Simulation summary

Task: estimate the PET-OMAD-S (machine-learned potential) result for Zr2SnPtS8 (C2/m) (+2.4% biaxial strain in the (100) plane).
Answer: energy relative to the unstrained cell 5.585 meV/atom and mean in-plane stress, positive in tension 1.678 GPa

Task: estimate the GGA-PBE result for GeSi4 (R3m) (-2.25% uniaxial strain along [11-20], other dimensions held).
Answer: computed band gap 0.4 eV
When Si0.8Ge0.2 (alloy, amorphous) is measured, the optical gap is 1.62 eV (film, hydrogenated (a-Si1-xGex:H), glow discharge).

Q: What does DFT-LDA give for TiO₂-II (Pbcn)?
A: The energy of formation is -3.5 eV per atom.
When TiO2 (P42/mnm) is measured, the formation enthalpy is -943.9 kJ/mol (298 K, CODATA review of thermochemical data).

Task: estimate the GGA-PBEsol result for hexagonal AlTi₃C₂ (P6₃/mmc) (biaxially strained by -3% in the (0001) plane).
Answer: volume 12 Å³ per atom

Q: What does GGA-PBE give for BaSn5 (P6/mmm)?
A: The energy of formation is -0.3 eV per atom.

Task: estimate the HSE06@PBE result for willemite-II Si₃N₄ ([001]–[110] shear strain: +2.25%).
Answer: computed band gap 5.4 eV
When unstrained Si3N4 (amorphous) is measured, the band gap is 5.0 eV (approximate value).

Task: estimate the MACE-MPA-0 (machine-learned potential) result for orthorhombic NbYbO₄ (Cmmm).
Answer: volume 14 Å³ per atom

Q: What does GGA-PBE give for monoclinic SnGeSTe (Cm) ([010] axis strained uniaxially by -2%)?
A: The lattice constant a is 7.606 Å, the lattice constant b is 4.103 Å, the lattice constant c is 7.247 Å, the density is 5.393 g/cm³, the mean distance to the nearest neighbour is 2.680 Å and the shortest distance from S to its first shell of neighbours is 2.584 Å.

Task: estimate the GGA-PBEsol result for alpha-Mg (biaxially strained by -2.4% in the (11-20) plane).
Answer: lattice constant a 3.133 Å, lattice constant c 5.029 Å, density 1.851 g/cm³, mean distance to the nearest neighbour 3.104 Å, shortest distance from Mg to its first shell of neighbours 3.104 Å and longest distance from Mg to its first shell of neighbours 3.231 Å
Experimentally, unstrained Mg (P63/mmc) has a density of 1.738 g/cm³ (at STP). Experimentally, unstrained Mg (hcp, P63/mmc) has a = 3.209, c = 5.211 Å (298 K).

Q: What does PBEsol+D3(BJ) give for LiH (Fm-3m) (-0.8% uniaxial strain along [111])?
A: The lowest optical phonon at the zone centre (negative if imaginary) is 705.0 cm⁻¹, the mean electronic relative permittivity is 4.889, the long-wavelength refractive index (mean over directions) is 2.211 and the birefringence (extraordinary less ordinary index) is 0.001.
As measured, unstrained LiH (Fm-3m) has a refractive index of 1.9 (prism indices at 436-589 nm extrapolated to infinite wavelength). As measured, unstrained LiH (NaCl type, Fm-3m) has an electronic permittivity of 3.6 (infrared reflectivity oscillator fit).

Task: estimate the GGA-PBE result for InAl4BN6 (P3m1).
Answer: computed smallest direct gap 1.265 eV

Task: estimate the revPBE result for hexagonal HfEr (P-6m2).
Answer: density of states within about 0.2 eV of the Fermi level 7.468 states/eV per atom, mean Fermi velocity 0.576 10⁵ m/s, spin polarisation near the Fermi level -83.51 % and largest spin moment on one atom 2.439 μB

Task: estimate the GGA-PBE result for cubic MgCsF₃ (Pm-3m) ([111] axis strained uniaxially by +3%).
Answer: volume 16 Å³ per atom

Q: What does SevenNet-0 (machine-learned potential) give for an ultrathin sheet of PtZrS₄ (in-plane uniaxial ε = +2%, ⊥ shortest lattice translation) (remark: without LO-TO splitting)?
A: The top optical phonon is 317 cm⁻¹.

Q: What does HSE06@PBE give for tetragonal Nb₂O₅ (I4/mmm) (under an applied pressure of 1.5 GPa)?
A: The computed smallest direct gap is 2.919 eV.
As measured, Nb2O5 (orthorhombic, Pbam) at ambient pressure has a band gap of 3.5 eV.

Task: estimate the SevenNet-l3i5 (machine-learned potential) result for orthorhombic VNb₂HfO₈ (Cmmm).
Answer: lowest optical phonon at the zone centre (negative if imaginary) -80.28 cm⁻¹

Q: What does r2SCAN meta-GGA give for monoclinic ZrSi₇C₈ (Pm)?
A: The hole mass (harmonic mean over directions) is 1.104 m_e.

Task: estimate the r2SCAN meta-GGA result for Sc3GaO6 (R3) (+3% biaxial strain in the (11-20) plane).
Answer: hole mass (harmonic mean over directions) 1.306 m_e, energy relative to the unstrained cell 17.26 meV/atom and mean in-plane stress, positive in tension 8.086 GPa

Task: estimate the HSE06@PBE result for cubic AlF₃ ((111)-plane biaxial strain: +1.5%, cell clamped out of plane).
Answer: computed band gap 9.7 eV
As measured, unstrained AlF3 (R-3c) has a band gap of 11.0 eV (approximate value).

Task: estimate the DFT-LDA result for trigonal Al₃Pt₂ (P-3m1).
Answer: density of states within about 0.2 eV of the Fermi level 0.173 states/eV per atom

Task: estimate the PET-OMat-S (machine-learned potential) result for rhombohedral HgPSe₂ (R-3m).
Answer: energy of formation 0.1 eV per atom

Q: What does r2SCAN meta-GGA give for Ga3Te4 (Fd-3m)?
A: The volume is 29 Å³ per atom.

Task: estimate the r2SCAN meta-GGA result for PbSrTi2O6 (P4/mmm) (on the lattice of PbCaTi2O6).
Answer: hole mass (harmonic mean over directions) 0.501 m_e

Q: What does GGA-PBE give for NiCu5 (C2/m) (-2.25% biaxial strain in the (001) plane)?
A: The density of states within about 0.2 eV of the Fermi level is 0.400 states/eV per atom.

Q: What does DFT-LDA give for an ultrathin sheet of AlBSb₂?
A: The lowest optical phonon at the zone centre (negative if imaginary) is -113.1 cm⁻¹.

Task: estimate the GGA-PBEsol result for monoclinic Cu₂Rb₂Cl₃Br₃ (Cm).
Answer: density of states within about 0.2 eV of the Fermi level 0.663 states/eV per atom

Task: estimate the GGA-PBE result for wurtzite AlSb ([11-20]–[0001] shear strain: +4.5%).
Answer: lowest optical phonon at the zone centre (negative if imaginary) 47.06 cm⁻¹

Q: What does GGA-PBEsol give for In4Al2P5As (Pmm2)?
A: The energy of formation is -0.3 eV per atom.

Task: estimate the PET-OMat-S (machine-learned potential) result for orthorhombic NiPtGeSi (Pmc2₁) (biaxially strained by +0.5% in the (001) plane).
Answer: volume 15 Å³ per atom

Q: What does r2SCAN meta-GGA give for CaHgGeSb2 (P-6m2) (-1.6% biaxial strain in the (0001) plane)?
A: The lattice constant a is 4.475 Å, the lattice constant c is 18.00 Å, the density is 5.924 g/cm³, the mean distance to the nearest neighbour is 2.875 Å, the shortest distance from Hg to its first shell of neighbours is 2.773 Å and the longest distance from Hg to its first shell of neighbours is 2.844 Å.

Task: estimate the SevenNet-l3i5 (machine-learned potential) result for tetragonal PbZrCa₂O₆ (P4/mmm).
Answer: energy of formation -2.3 eV per atom

Task: estimate the GGA-PBE result for monoclinic SnCSi₂O₈ (C2).
Answer: energy of formation -1.9 eV per atom